perovskite GdScO3
functional: rigid-ion Morse (force field)
mean atomic volume: 12.7 Å³/atom
observed: volume 12.47 Å³/atom (diffraction)

LaC3O6H3 (R3m)
functional: DFT (r2SCAN)
static dielectric constant κ: 7.5